GaAl$_{2}$P$_{3}$ (Imm2) by DFT-r2SCAN -> volume 20.4 Å3/atom
α-Sr$_{3}$P$_{2}$O$_{8}$ (R$\bar{3}$m) by DFT-PBEsol -> volume 12.6 Å3/atom [experiment: volume 12.76 Å³/atom (300 K, diffraction)]
CdCl$_{2}$ (R$\bar{3}$m), (0001) in-plane biaxial strain of +2% by DFT (LDA) -> volume 23.9 Å3/atom [experiment: unstrained CdCl2 (R-3m): volume 24.94 Å³/atom (diffraction)]
Cd$_{4}$SSe$_{3}$ (P3m1) by PET-OMat-S (machine-learned potential) -> minimum optical phonon frequency ω$_{min}$ at the Γ point (imaginary modes negative) 29.34 cm^-1
Ni2Ga3 (P-3m1) by PET-OMat-S (machine-learned potential) -> volume 14.1 Å3/atom [experiment: volume 13.89 Å³/atom (diffraction)]
TaSiCSn (Pmm2), (001) in-plane biaxial strain of -0.8% by PET-OMat-S (machine-learned potential) -> E$_{strain}$ 1.596 meV/atom, mean in-plane stress σ$_{∥}$ (positive = tensile) -1.894 GPa
VSe$_{2}$ (P$\bar{3}$m1) by PBE+D3(BJ) (remark: not the ground state) -> net magnetic moment μ 0.16 Bohr magnetons per atom
Nb$_{3}$N$_{5}$ (Cmcm), uniaxial [100] strain of +1.2% by CHGNet 0.3.0 (machine-learned potential) -> E$_{strain}$ 0.958 meV/atom, longitudinal stress in uniaxial tension (+) or compression (−) 1.875 GPa
Bi$_{5}$SbSe$_{4}$Te$_{5}$ (Cm), (001) in-plane biaxial strain of +1.2% by SevenNet-l3i5+D3(BJ) (machine-learned potential) -> volume 31.1 Å3/atom
RuIr (P$\bar{6}$m2), (0001) in-plane biaxial strain of -2% by DFT-PBEsol -> lattice strain perpendicular to the (0001) planes 1.127 %
MgSiN$_{2}$ (R3m), using the MgGeN$_{2}$ cell parameters by PW91 -> minimum optical phonon frequency ω$_{min}$ at the Γ point (imaginary modes negative) 204.9 cm^-1
MoFe$_{2}$Al (Fm$\bar{3}$m) by DFT-PBE (remark: not the ground state) -> volume 12.5 Å3/atom
BaMnIn$_{4}$O$_{8}$ (Imm2) by PBE+U -> volume 16.5 Å3/atom
zinc-blende ZnS, uniaxial [111] strain of -1% by GW (G0W0 from PBE) -> computed band gap E$_{g}$ 3.31 eV [experiment: unstrained ZnS (cubic, F-43m): band gap 3.67 eV (298 K)]
Bi$_{4}$PO$_{4}$I (C2/m) by AM05 (remark: doubtful: it includes the strain energy of another functional's geometry) -> ΔH$_{f}$ -0.82 eV per atom
Na$_{5}$LiSe$_{6}$ (P$\bar{6}$2m) by DFT-PBEsol -> cell parameter a 7.841 Å, c-axis lattice parameter 5.479 Å, theoretical density 3.391 g/cm^3, ⟨d$_{NN}$⟩ 2.704 Å, min. Se–1NN distance 2.464 Å, maximum first-shell Se–neighbour separation r$_{max}$ 3.070 Å
Y$_{2}$Bi$_{2}$Se$_{3}$Te$_{3}$ (Cm), (100) in-plane biaxial strain of -3% by PBE+D3(BJ) (remark: doubtful) -> effective mass of electrons 0.60 mₑ
SnSi2Ge3 (Imm2), -2.4% biaxial strain in the (001) plane by TASK -> computed smallest valence-to-conduction band gap at the same k-point 1.170 eV
CsKGe$_{2}$Br$_{6}$ (Pm) by PET-OMAD-S (machine-learned potential) -> volume 34.4 Å3/atom
hexagonal-diamond Ge (P6$_{3}$/mmc), sheared by +1.5% between the [1$\bar{1}$00] and [0001] axes by Tersoff (force field) -> E$_{strain}$ 0.851 meV/atom, shearing stress (τ) 0.803 GPa
HgTe (P63mc) by PBE+D3 -> minimum optical phonon frequency ω$_{min}$ at the Γ point (imaginary modes negative) 13.37 cm^-1
Zn2ScAl3O8 (R-3m) by SevenNet-0 (machine-learned potential) -> ΔH$_{f}$ -2.70 eV per atom
Hf$_{3}$CoNiSi$_{3}$ (Amm2), under biaxial strain of +1.6% in the (001) plane, other dimensions fixed by DFT-PBE -> ⟨d$_{NN}$⟩ 2.481 Å, min. Hf–1NN distance 2.715 Å, maximum first-shell Hf–neighbour separation r$_{max}$ 3.481 Å
SrAl2ZrO6 (I-42m) by DFT-PBEsol -> hole eff. mass (directional harmonic avg.) 0.986 mₑ
LaNiAl$_{2}$ (Cmmm), (001) in-plane biaxial strain of +1.5% by DFT-PBEsol -> cell parameter a 4.334 Å, cell length b 17.97 Å, c-axis lattice parameter 4.140 Å, theoretical density 5.182 g/cm^3, ⟨d$_{NN}$⟩ 2.649 Å, min. Ni–1NN distance 2.434 Å
Ge$_{3}$Hf$_{3}$N$_{8}$ (R3) by PET-OMat-S (machine-learned potential) -> stiffness matrix element C44 44.94 GPa, ν$_{H}$ 0.411, polycrystalline longitudinal sound velocity 4.947 km s⁻¹, transverse elastic wave velocity in the polycrystal 1.926 km s⁻¹, Debye temperature from elastic constants 272.1 K
FeCo$_{2}$Ni (P4/mmm), +2% [100] uniaxial strain, lateral dimensions fixed by DFT-PBE -> net magnetic moment μ 1.56 Bohr magnetons per atom
B$_{2}$NP (Amm2), under 1 GPa pressure by HSE06@PBE (remark: doubtful: the k-points may have missed a band edge, or a crossing of bands) -> computed band gap E$_{g}$ 1.76 eV
Mn$_{3}$RhN (Pm$\bar{3}$m), under 3 GPa pressure by DFT (LDA) -> electronic density of states near the Fermi level (within about 0.2 eV) 1.213 states/eV per atom
Cu$_{3}$CoNi$_{2}$P$_{3}$ (Amm2), (010) in-plane biaxial strain of -1% by DFT-PBE (remark: doubtful) -> lattice strain perpendicular to the (010) planes 1.204 %
Ta$_{2}$NbN$_{3}$ (P$\bar{6}$m2), uniaxial [1$\bar{1}$00] strain of -0.8% by MACE-MPA-0 (machine-learned potential) -> volume 10.9 Å3/atom
MnBiSbTe$_{4}$, two-dimensional structure by DFT-PBEsol -> IP 4.65 eV